DFT results

When hercynite (iron aluminate) is calculated with r2SCAN, the ΔEf is -2.72 eV atom⁻¹. Experiment gives it a formation enthalpy of -1951 kJ/mol, or -2.888 eV/atom (298.15 K, assessed experimental thermochemistry). When SrRh2Al10 in Cmcm is calculated with r2SCAN, the transport spin polarization (negative if minority spins dominate) is 0.00 %, the smallest principal value of the plasma frequency tensor is 2.61 eV, the maximum plasma frequency over all directions is 2.85 eV, the resistivity–MFP product is 38.4 10⁻¹⁶ Ω m², the ρλ figure of merit along the optimum axis is 37.3 10⁻¹⁶ Ω m² and the ρλ figure of merit along the least favorable axis is 39.9 10⁻¹⁶ Ω m². We ran r2SCAN on the (210) surface of Mg3HgTe4 in P-43m and found that its surface formation energy is 0.36 J/m^2. We ran r2SCAN on a (0001)-oriented surface of Co3GaGe2 in P6/mmm, No. 191 and found that its work function φ is 4.88 eV. When SrCaLaBiO6 in Pc, No. 7 is calculated with r²SCAN+rVV10, the bulk modulus B0 is 123 GPa. We ran r2SCAN on NpBi3 in I4/mmm, No. 139 and found that its bulk modulus B0 is 55 GPa. When CaCdO2 in P4/mmm, No. 123 is calculated with r²SCANh, the total magnetic moment per atom is 0.00 μ_B/atom. We ran HSE06 on ilmenite-type magnesium metagermanate in R-3, No. 148 and found that its κph(300 K) along a from HSE06 Boltzmann transport calculations is 17.62 W/(m K), its b-axis lattice thermal conductivity at 300 K (HSE06, phonon BTE) is 17.62 W/(m K), its lattice thermal conductivity along the c axis at 300 K (BTE, HSE06) is 13.70 W/(m K), its phonon mean-free-path at a normalised accumulated thermal conductivity of 0.5 at 300 K (Peierls–Boltzmann equation, HSE06) is 62.3 nm, its κL,avg (300 K, isotopically pure, BTE, HSE06) is 16.74 W/(m K) and its 4ph share of the total scattering rate of heat-carrying phonons at 300 K (HSE06 phonon BTE) is 2.8 %. When CdZnGe2P4 in I-4 is calculated with r²SCAN+rVV10, the highest principal lattice thermal conductivity (LTC) at 300 K from an r2SCAN phonon BTE calculation is 20.34 W/(m K) and the κ_lat of a polycrystal with 50 nm grains normalised to the single-crystal value (vdW-corrected r2SCAN, T = 300 K) is 23.6 %. We ran PBEsol on CaCr4C4 in I4/m, No. 87 and found that its computed Eg is 0.00 eV. When a (001)-oriented surface of Ge3SbTe6 in P2_1/m, No. 11 is calculated with r²SCAN+rVV10 (remark: perhaps lowered by a distortion), the surface formation energy is 0.29 J/m^2. When scandium monosulfide in P6_3/mmc, No. 194 is calculated with r2SCAN, the ΔEf is -2.12 eV atom⁻¹. As measured, ScS (Fm-3m) has a formation enthalpy of -413 kJ/mol (powder, 298 K, mass-loss Knudsen effusion). When Sc4BSe3 in R-3m, No. 166 is calculated with r2SCAN, the volume is 19.2 A^3/atom. When Hf5GaSn3 in P6_3/mcm, No. 193 is calculated with r²SCAN+rVV10, the total magnetic moment per atom is 0.00 μ_B/atom. We ran r²SCANh on Ca3CdO4 in Cmmm, No. 65 and found that its computed minimum direct band gap is 4.41 eV, its computed SOC-corrected band gap is 4.13 eV, its mass per unit volume is 4.57 g cm⁻³ and its energy relative to the most stable decomposition products is 1 meV/atom. When CaMgNi4 in F-43m, No. 216 is calculated with r²SCAN, for the best-conducting or the mean polarisation (remark: above a zero of ε1 at 4.28 eV that is too damped to count), the energy ħω_pl of the lowest plasma resonance (highest-conductivity or mean polarisation) is 8.76 eV. We ran HSE06 on Na5Tm4Si4O16F in I-4, No. 82 (remark: 4f levels left out) and found that its computed minimum direct band gap is 6.90 eV. We ran r²SCAN, with HSE06's ε∞ on CaFeO2 in P-421m and found that its highest piezoelectric coupling k² for thickness-longitudinal vibration is 3.0 %, its piezoelectric voltage coefficient g33 along the direction of its maximum is 95.5 mV m/N, its highest thin-film figure of merit for energy harvesting (e31,f²/ε) is 10.4 GPa and its max. thickness-shear k² is 15.7 %. When Li3YS3 in R-3 (gap: G0W0, wavelength: 193, thickness: 500) is calculated with r²SCAN with independent particles and G0W0's gap, the polarization anisotropy of the absorption onset is 0.11 eV, the α(193 nm) is 57.97 per μm, the theoretical maximum solar cell efficiency for a film 500 nm thick is 0.0 %, the independent-particle electronic dielectric constant is 4.10 and the V-number is 25.9. When LaSc2O4 in Cmcm, No. 63 is calculated with r2SCAN, the width of the transparency window above the lowest plasmon is 0.38 eV, the photon-energy span of the hyperbolic band is 0.37 eV, the C*ab is 23, the CIELAB L* is 33, the a* (redness/greenness) is 22 and the color coordinate b* is 1. We ran r2SCAN on a (011)-oriented surface of RaZn2O3 in Immm, No. 71 and found that its surface formation energy is 0.74 J/m^2. We ran Boltzmann equation in the hybrid HSE06 on M-YTaO4 in C2/c (temperature: 300) and found that its orientationally averaged κph at T = 300 K from the BTE with HSE06 force constants is 5.56 W/(m K), its LTC in the most thermally resistive direction at 300 K from the phonon Boltzmann equation at the HSE06 level is 4.19 W/(m K), its ratio of largest to smallest principal lattice thermal conductivity at 300 K from the phonon Boltzmann equation at the HSE06 level is 1.54, its average phonon linewidth as a percentage of frequency at 300 K from a BTE calculation at the HSE06 level is 2.21 % and its fractional contribution of the wave-like channel to κph at T = 300 K (BTE, HSE06 force constants) is 7.28 %. We ran r²SCAN+U+rVV10 on Cs2NaMoBr6 in Fm-3m and found that its total magnetic moment per atom is 0.00 μ_B/atom. We ran Meep, on r²SCAN with the gap of HSE06 on LiTaO2 in P63/mmc and found that its extinction ratio of the wire-grid polariser at a wavelength of 365 nm is 9.4 dB and its wire grid polarizer transmission (365 nm) is 82 %.